{"formula": "Pb4SiGe3", "sg": "P3m1", "case": "-0.75% biaxial strain in the (10-10) plane", "xc": "DFT (r2SCAN)", "wavenumber of the lowest-lying optical phonon at the Brillouin zone centre (negative if imaginary) [cm-1]": 24.00}
{"formula": "Pt2 Se6 Sn1", "sg": "P-3m1", "case": "8 GPa", "xc": "HSE06+D3(BJ)", "density of states N(E) averaged over approximately E_F ± 0.2 eV [states/eV per atom]": 0.088}
{"formula": "Ca3STe2", "sg": "P-3m1", "xc": "M08-HX", "calculated band gap E_g [eV]": 4.4}
{"formula": "BaAl4GeSi2", "sg": "P4/mmm", "xc": "DFT (PBEsol)", "remark": "without LO-TO splitting", "maximum zone-center phonon frequency (no LO-TO splitting) [cm-1]": 351}
{"formula": "In1 O4 P1", "sg": "Cmmm", "case": "strained +1.8% in shear between [010] and [100]", "xc": "DFT (PBEsol)", "remark": "without LO-TO splitting", "maximum zone-center phonon frequency (no LO-TO splitting) [cm-1]": 847}
{"formula": "Föppl-structure LiO", "case": "-0.8% (0001) biaxial strain", "xc": "DFT (PBEsol)", "wavenumber of the lowest-lying optical phonon at the Brillouin zone centre (negative if imaginary) [cm-1]": 135.2, "phonon thermal conductivity perpendicular to the c-axis at room temperature [W/(m·K)]": 7.659}
{"formula": "Ga1 I6 In2 Na1", "sg": "R-3", "xc": "DFT (PBEsol)", "remark": "without LO-TO splitting", "maximum zone-center phonon frequency (no LO-TO splitting) [cm-1]": 151}
{"formula": "As2 Ba3 Br3 P1 Sr3", "sg": "Cm", "case": "+3.6% (010) biaxial strain", "xc": "DFT (PBEsol)", "strain energy [meV/atom]": 14.16, "mean in-plane normal stress in the tension-positive convention [GPa]": 1.750}
{"formula": "Sr4SbBiO", "sg": "I4mm", "xc": "PET-MAD-S 1.6 (machine-learned potential)", "mean atomic volume [A^3/atom]": 31}
{"formula": "Ag1 Ga1 Hg2 Se4", "sg": "I-42m", "xc": "TASK", "hole eff. mass (directional harmonic avg.) [mₑ]": 0.185}
{"formula": "IrCuPt4", "sg": "I422", "xc": "PET-OMat-S (machine-learned potential)", "remark": "without LO-TO splitting", "maximum zone-center phonon frequency (no LO-TO splitting) [cm-1]": 314}
{"formula": "Cs2SeSO5", "sg": "P1", "xc": "DFT-LDA", "formation enthalpy [eV/atom]": -1.6}
{"formula": "Au1 In1 Ni2", "sg": "P4/mmm", "xc": "DFT (PBEsol)", "elastic stiffness constant C44 [GPa]": 98.15, "direction-averaged ω_p [eV]": 3.532, "bare in-plane plasma frequency ω_p,ab [eV]": 3.151, "intraband plasma energy for polarisation parallel to the c axis [eV]": 4.191, "direction-averaged ρλ [10⁻¹⁶ Ω m²]": 21.99, "(ρλ)_ab [10⁻¹⁶ Ω m²]": 25.96}
{"formula": "Ag1 As1 Mg1 O4", "sg": "Cmcm", "xc": "DFT (PBEsol)", "Debye temperature derived from elastic moduli [K]": 398.4}
{"formula": "NaHgSbSe4", "sg": "I-4", "xc": "HSE12s", "remark": "doubtful", "hole eff. mass (directional harmonic avg.) [mₑ]": 1.363}
{"formula": "AgCuCdPbSe4", "sg": "I-4", "xc": "DFT (PBEsol)", "remark": "metallic, and in good metals electrons carry most of the heat; the lattice part leaves out scattering by electrons, so may be too high", "wavenumber of the lowest-lying optical phonon at the Brillouin zone centre (negative if imaginary) [cm-1]": 36.40, "lattice thermal conductivity (κ_xx + κ_yy + κ_zz)/3 at room temperature [W/(m·K)]": 2.323, "phonon thermal conductivity perpendicular to the c-axis at room temperature [W/(m·K)]": 2.415, "lattice thermal conductivity in the c direction at room temperature [W/(m·K)]": 2.140, "lattice thermal conductivity (κ_xx + κ_yy + κ_zz)/3 at room temperature with one isotope per element [W/(m·K)]": 2.334}
{"formula": "Gd1 Mo1 N3", "sg": "Cmcm", "xc": "DFT (r2SCAN)", "bulk modulus K [GPa]": 149}
{"formula": "D022 VPd3", "sg": "I4/mmm", "case": "strained +3% in shear between [100] and [001]", "xc": "MEAM (force field)", "wavenumber of the lowest-lying optical phonon at the Brillouin zone centre (negative if imaginary) [cm-1]": 149.8}
{"formula": "Ir1 Mg1 Ni1 Sc1", "sg": "F-43m", "xc": "vdW-DF-cx", "mean atomic volume [A^3/atom]": 15}
{"formula": "Ge1 Si11", "sg": "Pmm2", "xc": "DFT (r2SCAN)", "hole eff. mass (directional harmonic avg.) [mₑ]": 0.227, "VRH shear modulus G [GPa]": 68.37, "Hill Young's modulus E_H [GPa]": 165.6, "isotropic Poisson ratio (VRH)": 0.211, "Vickers hardness (empirical model) [GPa]": 10.32}
{"formula": "Br4 Li1 Ni1", "sg": "I-4", "xc": "DFT (r2SCAN)", "formation enthalpy [eV/atom]": -0.9}
{"formula": "Pb2 S3 Sr1", "sg": "P-3m1", "case": "using the SrPb2Se3 cell parameters", "xc": "DFT (r2SCAN)", "mean nearest-neighbor separation [Å]": 3.105, "mean bond length between the S site and its 6 nearest neighbours [Å]": 3.111}
{"formula": "Li1 Ni1 Sc1 Si1", "sg": "F-43m", "case": "+2.4% biaxial (001) strain at constant perpendicular cell length", "xc": "rev-vdW-DF2", "wavenumber of the lowest-lying optical phonon at the Brillouin zone centre (negative if imaginary) [cm-1]": 186.7}
{"formula": "Ni1 Pd2 Sc3", "sg": "P4/mmm", "case": "-3% [110] uniaxial strain", "xc": "DFT (PBEsol)", "wavenumber of the lowest-lying optical phonon at the Brillouin zone centre (negative if imaginary) [cm-1]": 74.32}
{"formula": "Cd3 Se5 Te1 Zn3", "sg": "P3m1", "xc": "DFT (PBEsol)", "mean atomic volume [A^3/atom]": 26}
{"formula": "Mo3 Nb4 Pt1", "sg": "Pmmm", "case": "+4.5% (001) biaxial strain", "xc": "DFT-LDA", "mean atomic volume [A^3/atom]": 17}
{"formula": "Sc2 Te3", "sg": "R-3c", "xc": "DFT (r2SCAN)", "calculated smallest direct gap [eV]": 0.717}
{"formula": "Au1 Ge1 La1", "sg": "P-6m2", "xc": "PBEsol+SOC", "density of states N(E) averaged over approximately E_F ± 0.2 eV [states/eV per atom]": 0.706}
{"formula": "zircon-type BiVO4", "case": "+0.75% (001) biaxial strain", "xc": "vdW-DF-cx", "remark": "without LO-TO splitting", "maximum zone-center phonon frequency (no LO-TO splitting) [cm-1]": 852, "expt.": "unstrained BiVO4 (I41/amd): highest zone-centre phonon = 858 cm⁻¹ (Raman)"}
{"formula": "HfSnS2Se2", "sg": "P-3m1", "case": "-1.5% biaxial strain in the (0001) plane", "xc": "PBE0", "calculated band gap E_g [eV]": 1.3}
{"formula": "O3 Pb1 Ti1", "sg": "P2_1/m", "case": "-3% (100) biaxial strain", "xc": "DFT (PBEsol)", "calculated smallest direct gap [eV]": 2.976}
{"formula": "F6 Hg1 Pt1", "sg": "R-3", "xc": "DFT (PBEsol)", "remark": "doubtful: two programs disagree under PBEsol", "hole eff. mass (directional harmonic avg.) [mₑ]": 3.099}